Calculated properties

Calculations on CeLaSb2Te2 (P4mm) with PET-OMat-S (machine-learned potential) yield a shear modulus (Hill average) of 31.90 GPa, a Young's modulus (Hill average) of 79.38 GPa, an elastic constant C11 of 95.76 GPa, an elastic constant C12 of 48.93 GPa, an elastic constant C13 of 24.96 GPa and an elastic constant C33 of 82.82 GPa.

With PET-OMat-S (machine-learned potential), we obtain for BeCd₂Te₃ (No. 156) a shear modulus (Hill average) of 15.93 GPa, a Young's modulus (Hill average) of 42.04 GPa, an elastic constant C11 of 57.54 GPa, an elastic constant C12 of 25.92 GPa, an elastic constant C13 of 26.56 GPa and an elastic constant C33 of 80.55 GPa.

Calculations on La₂NiO₆Ti (No. 123) with CHGNet 0.3.0 (machine-learned potential) yield a shear modulus (Hill average) of 52.42 GPa, a Young's modulus (Hill average) of 142.1 GPa, an elastic constant C11 of 296.1 GPa, an elastic constant C12 of 101.9 GPa, an elastic constant C13 of 105.7 GPa and an elastic constant C33 of 261.8 GPa.

With MACE-MPA-0 (machine-learned potential), we obtain for Al₄CdO₈Zn (No. 216) a shear modulus (Hill average) of 75.28 GPa, a Young's modulus (Hill average) of 197.5 GPa, an elastic constant C11 of 231.1 GPa, an elastic constant C12 of 146.6 GPa, an elastic constant C44 of 110.8 GPa and a Poisson's ratio (Hill average) of 0.312.

With PET-OMAD-S (machine-learned potential), we obtain for zinc-blende SiGe (F-43m) a shear modulus (Hill average) of 46.46 GPa, a Young's modulus (Hill average) of 116.0 GPa, an elastic constant C11 of 121.0 GPa, an elastic constant C12 of 54.42 GPa and an elastic constant C44 of 58.06 GPa.

With PET-OMat-S (machine-learned potential), we obtain for Co2PCl (P3m1) a shear modulus (Hill average) of 16.03 GPa, a Young's modulus (Hill average) of 45.09 GPa, an elastic constant C11 of 92.54 GPa, an elastic constant C12 of 49.34 GPa, an elastic constant C13 of 72.73 GPa and an elastic constant C33 of 237.8 GPa.

Measurements on SnTe (Fm-3m) find a shear modulus of 20.8 GPa (isotropic average of measured elastic constants), a Young's modulus of 51.2 GPa (ultrasonic pulse echo) and a Poisson's ratio of 0.267 (isotropic average of measured elastic constants). Calculations on SnTe (No. 62) with rVV10 yield a shear modulus (Hill average) of 11.24 GPa, a Young's modulus (Hill average) of 29.14 GPa and a Poisson's ratio (Hill average) of 0.296.

In the lab, unstrained HgSe (F-43m) shows a shear modulus of 14.8 GPa (isotropic average of measured elastic constants), a C12 of 43.07 GPa (300 K, 10 MHz ultrasonic pulse-echo) and a C44 of 22 GPa (single crystal, 298 K). In the lab, unstrained HgSe (cubic, F-43m) shows a C11 of 61 GPa. Calculations on tiemannite (HgSe) (at the lattice parameters of CdSe) with PBE yield a shear modulus (Hill average) of 12.94 GPa, a Young's modulus (Hill average) of 35.69 GPa, an elastic constant C11 of 57.99 GPa, an elastic constant C12 of 44.94 GPa and an elastic constant C44 of 20.39 GPa.

With SevenNet-0 (machine-learned potential), we obtain for L12 Al₃Y (No. 221) a shear modulus (Hill average) of 31.05 GPa, a Young's modulus (Hill average) of 82.13 GPa, an elastic constant C11 of 104.2 GPa, an elastic constant C12 of 63.67 GPa, an elastic constant C44 of 41.34 GPa and a Poisson's ratio (Hill average) of 0.323.

Calculations on Au₂NiPt (No. 187) with MACE-MPA-0 (machine-learned potential) yield a shear modulus (Hill average) of 42.46 GPa, a Young's modulus (Hill average) of 117.7 GPa, an elastic constant C11 of 257.8 GPa, an elastic constant C12 of 161.2 GPa, an elastic constant C13 of 118.7 GPa and an elastic constant C33 of 246.0 GPa.

With PBEsol, we obtain for Hg₄SSe₃ (No. 156) a shear modulus (Hill average) of 14.19 GPa, a Young's modulus (Hill average) of 39.08 GPa, an elastic constant C11 of 72.79 GPa, an elastic constant C12 of 46.47 GPa, an elastic constant C13 of 38.03 GPa and an elastic constant C33 of 84.81 GPa.

With PET-OMat-S (machine-learned potential), we obtain for B4N3P (Cm) a shear modulus (Hill average) of 237.9 GPa, a Young's modulus (Hill average) of 552.6 GPa, a Poisson's ratio (Hill average) of 0.161, a Vickers hardness (empirical estimate) of 35.93 GPa, a longitudinal speed of sound in a polycrystal of 13.41 km/s and a transverse speed of sound in a polycrystal of 8.522 km/s.

Calculations on Ag₄AsI (No. 139) with PET-OMAD-S (machine-learned potential) yield a shear modulus (Hill average) of 18.83 GPa, a Young's modulus (Hill average) of 51.29 GPa, an elastic constant C11 of 84.40 GPa, an elastic constant C12 of 40.97 GPa, an elastic constant C13 of 51.75 GPa and an elastic constant C33 of 106.5 GPa.

With PBEsol, we obtain for SiGeO4 (Cmmm) a shear modulus (Hill average) of 166.6 GPa, a Young's modulus (Hill average) of 414.3 GPa, a Poisson's ratio (Hill average) of 0.244, a longitudinal speed of sound in a polycrystal of 9.687 km/s and a transverse speed of sound in a polycrystal of 5.638 km/s.

With PET-OMAD-S (machine-learned potential), we obtain for CSiSn (No. 8) a shear modulus (Hill average) of 36.16 GPa and a Young's modulus (Hill average) of 97.27 GPa.

As measured, Sr (α (A1), Fm-3m) has a shear modulus of 6.03 GPa (298 K) and a Young's modulus of 15.7 GPa (298 K). With rev-vdW-DF2, we obtain for Sr (No. 12) (remark: doubtful: differences from other cells or methods may come from unequal k-meshes, smearings or other settings) a shear modulus (Hill average) of 6.81 GPa and a Young's modulus (Hill average) of 17.10 GPa.

Calculations on cuprite-type Ag₂O with PBE (remark: doubtful) yield a shear modulus (Hill average) of 1.05 GPa, a Young's modulus (Hill average) of 3.14 GPa, an elastic constant C11 of 73.41 GPa, an elastic constant C12 of 71.78 GPa, an elastic constant C44 of 1.25 GPa and a Poisson's ratio (Hill average) of 0.493.

Calculations on Pb2GaNbO6 (P4/mmm) with MACE-MPA-0 (machine-learned potential) yield a shear modulus (Hill average) of 73.53 GPa, a Young's modulus (Hill average) of 191.3 GPa, an elastic constant C11 of 280.0 GPa, an elastic constant C12 of 104.0 GPa, an elastic constant C13 of 110.6 GPa and an elastic constant C33 of 235.9 GPa.

With PBE+D3(BJ), we obtain for GeSSe (No. 156) a shear modulus (Hill average) of 22.00 GPa, a Young's modulus (Hill average) of 55.82 GPa, an elastic constant C11 of 125.4 GPa, an elastic constant C12 of 44.77 GPa, an elastic constant C13 of 17.45 GPa and an elastic constant C33 of 34.45 GPa.

In the lab, O3SrTi (Pm-3m) shows a shear modulus of 117 GPa (perovskite, isotropic aggregate), a Young's modulus of 285 GPa, a C11 of 318.1 GPa (cubic, single crystal), a C12 of 102.5 GPa (cubic, single crystal) and a C44 of 123.6 GPa (cubic, single crystal). With PBEsol, we obtain for cubic O₃SrTi (No. 221) a shear modulus (Hill average) of 117.7 GPa, a Young's modulus (Hill average) of 291.5 GPa, an elastic constant C11 of 349.6 GPa, an elastic constant C12 of 103.4 GPa and an elastic constant C44 of 114.3 GPa.

With MACE-MPA-0 (machine-learned potential), we obtain for CdCuO₂ (No. 156) a shear modulus (Hill average) of 14.65 GPa, a Young's modulus (Hill average) of 41.83 GPa, an elastic constant C11 of 120.2 GPa, an elastic constant C12 of 89.77 GPa, an elastic constant C13 of 75.02 GPa and an elastic constant C33 of 150.1 GPa.

Calculations on BaCuH₃ (No. 221) with SevenNet-0 (machine-learned potential) yield a shear modulus (Hill average) of 14.87 GPa, a Young's modulus (Hill average) of 41.19 GPa, an elastic constant C11 of 66.52 GPa, an elastic constant C12 of 56.23 GPa, an elastic constant C44 of 29.18 GPa and a Poisson's ratio (Hill average) of 0.385.

Calculations on ScInN2 (C2/m) with PET-MAD-S 1.6+D3(BJ) (machine-learned potential) yield a shear modulus (Hill average) of 124.4 GPa, a Young's modulus (Hill average) of 310.1 GPa, a highest zone-centre vibration of the computed cell of 619.4 cm⁻¹ and an energy relative to the Cm order of -1.974 meV/atom.

Calculations on B5P2As2Sb (I-4m2) with PET-OMAD-S+D3(BJ) (machine-learned potential) yield a shear modulus (Hill average) of 106.5 GPa, a Young's modulus (Hill average) of 255.6 GPa, an elastic constant C11 of 299.2 GPa, an elastic constant C12 of 45.06 GPa, an elastic constant C13 of 83.63 GPa and an elastic constant C33 of 256.0 GPa.